{"formula": "monoclinic Cu₂Mg₄V₂O₁₁", "sg": "#12", "xc": "HSE06 hybrid DFT", "calculated band gap [eV]": 1.78}
{"formula": "triclinic Cu₅O₄", "sg": "#2", "xc": "HSE06 hybrid DFT", "calculated band gap [eV]": 1.80}
{"formula": "MnCoIr2", "sg": "C2/m", "xc": "r2SCAN meta-GGA", "calculated band gap [eV]": 0.00}
{"formula": "trigonal Mg₂Si₃(BF₄)₄F₁₂", "sg": "#143", "xc": "HSE06 hybrid DFT", "calculated band gap [eV]": 10.06}
{"formula": "Cu2ZnSnO4", "sg": "P21", "xc": "r2SCAN+rVV10", "calculated band gap [eV]": 0.54}
{"formula": "orthorhombic SrMg₂Se₄", "sg": "#71", "xc": "r2SCAN+rVV10", "calculated band gap [eV]": 1.63}
{"formula": "cubic CsRbSrSi₄", "sg": "#198", "xc": "HSE06 hybrid DFT", "calculated band gap [eV]": 2.33}
{"formula": "NaMoSi2O6", "sg": "P-1", "xc": "HSE06 hybrid DFT", "calculated band gap [eV]": 3.77}
{"formula": "rhombohedral Y₅AsP₃", "sg": "#160", "xc": "HSE06 hybrid DFT", "calculated band gap [eV]": 0.00}
{"formula": "trigonal AgZn₂InS₄", "sg": "#164", "experiment": "Ag0.5In0.5ZnS2 (alloy): optical gap 1.95 eV (solid solution of ZnS and AgInS2)", "xc": "r2SCANh", "calculated band gap [eV]": 0.94}
{"formula": "monoclinic Y₂NiO₅", "sg": "#12", "xc": "r2SCAN+U", "calculated band gap [eV]": 1.26}
{"formula": "orthorhombic lithium gallium selenide", "sg": "#33", "experiment": "band gap 3.66 eV (at 80 K, from the optical absorption edge, on a single crystal)", "xc": "HSE06 hybrid DFT", "calculated band gap [eV]": 3.19}
{"formula": "monoclinic PmScSiO₅", "sg": "#15", "xc": "r2SCAN+rVV10", "remark": "4f levels left out", "calculated band gap [eV]": 5.03}
{"formula": "orthorhombic CaZn₃S₄", "sg": "#31", "xc": "r2SCAN meta-GGA", "calculated band gap [eV]": 2.46}
{"formula": "orthorhombic MgBeH₄", "sg": "#62", "xc": "HSE06 hybrid DFT", "calculated band gap [eV]": 5.98}
{"formula": "Tl2NiF6", "sg": "F-43m", "xc": "r2SCAN meta-GGA", "calculated band gap [eV]": 1.85}
{"formula": "monoclinic Pt₁₆Si₁₅As", "sg": "#6", "xc": "r2SCAN meta-GGA", "calculated band gap [eV]": 0.00}
{"formula": "triclinic LaTiVO₆", "sg": "#2", "xc": "r2SCAN meta-GGA", "calculated band gap [eV]": 2.82}
{"formula": "orthorhombic CoPtAl", "sg": "#63", "xc": "r2SCAN meta-GGA", "calculated band gap [eV]": 0.00}
{"formula": "triclinic Sr₂Ag₂O₃", "sg": "#2", "xc": "r2SCAN meta-GGA", "calculated band gap [eV]": 1.78}
{"formula": "Li6Mg6GaAlP8", "sg": "P-42m", "xc": "r2SCANh", "calculated band gap [eV]": 2.57}
{"formula": "hexagonal MgBe₃SiP₄", "sg": "#186", "xc": "HSE06 hybrid DFT", "calculated band gap [eV]": 0.85}
{"formula": "trigonal Cs₇Sc₄VS₁₂", "sg": "#156", "xc": "HSE06 hybrid DFT", "calculated band gap [eV]": 2.48}
{"formula": "rhombohedral hafnium oxynitrate", "sg": "#148", "xc": "r2SCAN+rVV10", "calculated band gap [eV]": 4.08}
{"formula": "rhombohedral YRhH₆", "sg": "#166", "xc": "r2SCAN meta-GGA", "calculated band gap [eV]": 1.70}
{"formula": "rhombohedral Fe₃IrO₆", "sg": "#148", "xc": "HSE06 hybrid DFT", "calculated band gap [eV]": 2.07}
{"formula": "triclinic SiTeS₄", "sg": "#1", "xc": "r2SCAN+rVV10", "calculated band gap [eV]": 0.62}
{"formula": "In4WO5", "sg": "P21/c", "xc": "r2SCAN meta-GGA", "calculated band gap [eV]": 0.00}
{"formula": "PbCrO4", "sg": "P21/c", "experiment": "band gap 2.3 eV (monazite, monoclinic P21/n, optical absorption)", "xc": "HSE06 hybrid DFT", "calculated band gap [eV]": 3.01}
{"formula": "orthorhombic P₂ON₂F₂", "sg": "#43", "xc": "HSE06 hybrid DFT", "calculated band gap [eV]": 6.73}
{"formula": "Ba3FeTiN4", "sg": "P21/m", "xc": "r2SCAN meta-GGA", "calculated band gap [eV]": 0.59}
{"formula": "monoclinic Pt₂MoO₇", "sg": "#14", "xc": "HSE06 hybrid DFT", "calculated band gap [eV]": 1.71}